DFT results

| crystal | space group | system | method | remark | result | observed |
|---|---|---|---|---|---|---|
| Nb4Ta2C3N3 | P-3m1 | neutral point defect Vac_Nb (site 1 of 2), 48-site supercell | r²SCAN | - | mean density of states in a window of roughly ±0.4 eV centred on E_F 0.288 states/eV per atom | - |
| Ti3Se4 | P6_3/m | point defect Cl_Se (4-fold site), 1/16 substitution | HSE12 | - | mean density of states in a window of roughly ±0.4 eV centred on E_F 0.304 states/eV per atom | - |
| vanadium dioxide (VO2) | Pbca | - | r²SCAN | - | mean atomic volume 10.2 Å^3/atom | VO2 (P21/c): volume = 9.84 Å³/atom (diffraction) |
| ScCo | Pm-3m | (110) surface, 10.9 Å film | HSE | - | calculated electronic band gap 0.00 eV | bulk ScCo (CsCl type, Pm-3m): band gap = 0 eV (a metal, no gap) |
| Co2Cu5 | I4/mmm | - | GGA-PBEsol | - | net spin moment 0.42 μB/atom | - |
| In6NPSb4 | Pmm2 | point defect Sn_Sb (site 1 of 2), 1/8 substitution | r²SCAN | - | a 4.274 angstrom; unit cell dimension b 13.27 angstrom; length of lattice vector c 6.214 angstrom; mean distance between the dopant and its 4 nearest neighbours 2.794 angstrom; volume change per atom -0.343 % | - |
| InSnI3 | Cmcm | Br substituting for I (site 2 of 2), 1 in 18 | GGA-PBEsol | - | substitution energy E_sub -0.25 eV | - |
| Cd4BeTe5 | I-4 | point defect Se_Te (next to 4 Cd), 1/20 substitution | HSE | - | calculated largest spacing between adjacent energy levels near the Fermi level 1.948 eV; calculated HOMO-LUMO energy gap ΔE_HL 1.948 eV | - |
| InNbTi2(110) surface | Fm-3m | slab thickness = 4.6 Å | LDA | doubtful: it includes the strain energy of another functional's geometry | surface energy per unit area 2.03 J m-2 | - |
| Pb5S3Se2 | I4/mmm | - | r²SCAN | - | m_h* (harmonic average over directions) 0.152 m_0 | - |
| Sr2PdGa10 | I4/mmm | - | GGA-PBEsol | - | formation enthalpy -0.47 eV/atom | - |
| Pd4Au7 | P-1 | (100) surface, 9.6 Å film | OFR2 | - | mean density of states in a window of roughly ±0.2 eV centred on E_F 0.474 states/eV per atom | - |
| Au3Pt | P-6m2 | point defect Pd_Pt, 1/9 substitution | PBEsol+DMFT | - | largest lasting magnetic moment of any d shell in the paramagnetic regime 0.041 Bohr magnetons; largest instantaneous d-shell moment m_inst 0.715 Bohr magnetons | - |
| PtZrGe | P6_3mc | point defect Sn_Ge, 1/12 substitution | SCAN+rVV10 | doubtful: it includes the strain energy of another functional's geometry | substitution energy E_sub 0.54 eV | - |
| AlNiHf4 | I422 | - | GGA-PBEsol | - | mean density of states in a window of roughly ±0.4 eV centred on E_F 1.109 states/eV per atom | - |
| BaGe3Se4 | Pm | point defect P_Se (site 4 of 4), 1/16 substitution | GGA-PBEsol | doubtful: the cells may differ in a second way, such as a distortion that only some of them made, so their differences needn't come from the stated change | mean distance between the dopant and its 3 nearest neighbours 2.559 angstrom; volume change per atom -2.181 % | - |
| NbTi2Si2 | P4/mbm | - | GGA-PBEsol | - | mean density of states in a window of roughly ±0.4 eV centred on E_F 0.499 states/eV per atom | - |
| TiZr5C6(100) surface | C2/m | slab thickness = 20.8 Å | r2SCAN+SOC | - | mean density of states in a window of roughly ±0.2 eV centred on E_F 0.121 states/eV per atom | - |
| CuAgBa2(010) surface | P2_1/m | slab thickness = 9.3 Å | MS-B86bl | - | mean density of states in a window of roughly ±0.2 eV centred on E_F 0.785 states/eV per atom | - |
| ferrous pyrophosphate (Fe2P2O7) | P2_1/c | (010)-oriented surface, slab thickness = 14.7 Å | r2SCAN+rVV10 | - | highest spin magnetic moment among all atomic sites 3.554 Bohr magnetons | - |
| ZnPb3STeSe2 | Amm2 | - | GGA-PBEsol | doubtful: the gap is so narrow that the bands may be inverted | m_e* 0.20 m_0 | - |
| SnIn2Cu6Sb | Pmm2 | - | r²SCAN | - | a 4.342 angstrom; unit cell dimension b 5.245 angstrom; length of lattice vector c 7.517 angstrom; ρ_calc 8.258 g/cm3; average nearest-neighbor distance ⟨d_NN⟩ 2.550 angstrom; mean interatomic distance between copper and its 11 nearest neighbouring atoms 2.767 angstrom | - |
| MgCa2S3 | P-3m1 | point defect Zn_Mg, 1/4 substitution | r2SCAN+D3(BJ) | doubtful: it includes the strain energy of another functional's geometry | substitution energy E_sub 2.27 eV | - |
| KNaMg2P2 | P4mm | - | r²SCAN | - | a 4.381 angstrom; length of lattice vector c 7.283 angstrom | - |